DFT results

With r2SCAN+U, we obtain for LaYCo2O6 [Pmc21] a theoretical band gap of 1.77 eV.
With HSE, we obtain for NaCa2PuF8 [I4/mmm] a theoretical band gap of 3.63 eV.
Calculations on Ca2O(SO4) [C2/m] with HSE yield a theoretical band gap of 4.98 eV.
With r²SCAN, we obtain for U3Cu3Sb4 [I-43d] a theoretical band gap of 0.00 eV.
With HSE, we obtain for K3Sr3AlP4 [P63mc] a theoretical band gap of 1.81 eV.
With r2SCAN+rVV10, we obtain for Fr3TlO2 [P21/m] a theoretical band gap of 1.13 eV.
Calculations on AgSbTeO6 [P-31c] with HSE yield a theoretical band gap of 1.90 eV.
With HSE, we obtain for Tl2CuNpCl8 [P2/m] a theoretical band gap of 1.79 eV.
Calculations on AuNb8Se20 [C2/m] with r2SCAN+rVV10 yield a theoretical band gap of 0.00 eV.
With HSE, we obtain for C14H15NO5S [Cc] a theoretical band gap of 3.64 eV.
With HSE, we obtain for Ag2Co2F7 [I41/amd] a theoretical band gap of 0.00 eV.
Calculations on Rb2Zn3BeF12 [R-3m] with HSE yield a theoretical band gap of 0.00 eV.
With r2SCAN+rVV10, we obtain for Rb4BiH [Cmcm] a theoretical band gap of 0.90 eV.
With HSE, we obtain for ZnMn5S8 [F-43m] a theoretical band gap of 0.00 eV.
With HSE, we obtain for Sn(CH3)2(SCN)2 [Pmmn] a theoretical band gap of 4.94 eV.
Calculations on Na3Th(PO4)(P2O7) [P-1] with HSE yield a theoretical band gap of 7.05 eV.
With r2SCAN+U, we obtain for CuZn2WO6 [P1] a theoretical band gap of 2.02 eV.
Calculations on mercurous bromide [I4/mmm] with HSE yield a theoretical band gap of 2.73 eV.
With HSE, we obtain for strontium zinc oxysulfide [Cmc21] a theoretical band gap of 3.80 eV.
Calculations on K3MoF7 [Cm] with HSE yield a theoretical band gap of 3.88 eV.
With HSE, we obtain for ScNpO3 [Pnma] a theoretical band gap of 3.10 eV.
With HSE, we obtain for SrCoWO6 [C2] a theoretical band gap of 3.04 eV.
With r2SCAN+U, we obtain for SnVF4 [Cmmm] a theoretical band gap of 1.25 eV.
Experiment gives Cu3Nb2O8 (P-1) a band gap of 2.5 eV (film, 145 nm, 295 K, UV-vis absorption edge). With HSE, we obtain for Cu3Nb2O8 [P-1] a theoretical band gap of 3.51 eV.
Calculations on CsCoHP3O10 [C2] with HSE yield a theoretical band gap of 2.96 eV.
Calculations on Ta2Rh5Pt [Pbam] with r²SCAN yield a theoretical band gap of 0.00 eV.
With r²SCAN, we obtain for K3Li2IO6 [C2/m] a theoretical band gap of 2.77 eV.
With r²SCAN, we obtain for LiSr2US5 [Cmc21] a theoretical band gap of 1.10 eV.
Calculations on Co5Mn3O16 [Cm] with HSE yield a theoretical band gap of 2.13 eV.
When NiWO4 (wolframite, P2/c) is measured, the band gap is 2.97 eV. Calculations on NiWO4 [P21/c] with HSE yield a theoretical band gap of 1.82 eV.
Calculations on Pb4HgBr8 [C2/m] with HSE yield a theoretical band gap of 2.39 eV.
With r2SCAN+U, we obtain for K3PuO4(OH)2·2H2O [P21/c] a theoretical band gap of 2.17 eV.